orthorhombic In$_{2}$HfO$_{5}$ [#62]
functional: PBE0
theoretical bandgap energy: 3.84 eV

Ir8C [Fm-3m], no spin
functional: r2SCAN
theoretical bandgap energy: 0.00 eV

Na3POS3 [Cmc21]
functional: HSE06
theoretical bandgap energy: 4.08 eV

cubic ordered In$_{0.75}$Ga$_{0.25}$P [#215]
functional: HSE06
theoretical bandgap energy: 1.58 eV
lab value: In0.75Ga0.25P (P63mc): band gap 1.6 eV (nanostructure, 10 K, photoluminescence assigned to band-to-band emission)

TiTe5 [Cmcm]
functional: r2SCAN+rVV10
theoretical bandgap energy: 0.00 eV

AuInSe2 [I-42d]
functional: HSE06
theoretical bandgap energy: 0.00 eV

cubic Hf$_{3}$Zn$_{3}$N [#227]
functional: HSE06
theoretical bandgap energy: 0.00 eV

cubic Mg$_{3}$NiO$_{4}$ [#221]
functional: r2SCANh
theoretical bandgap energy: 4.52 eV

rhombohedral PdHfF$_{6}$ [#148]
functional: HSE06
theoretical bandgap energy: 4.40 eV

orthorhombic Ru$_{2}$Sn [#62]
functional: r2SCAN
theoretical bandgap energy: 0.00 eV

NbHfO4 [I41md]
functional: HSE06
theoretical bandgap energy: 1.52 eV

Ruddlesden-Popper Sr$_{3}$Fe$_{2}$O$_{6}$
functional: HSE06
theoretical bandgap energy: 3.32 eV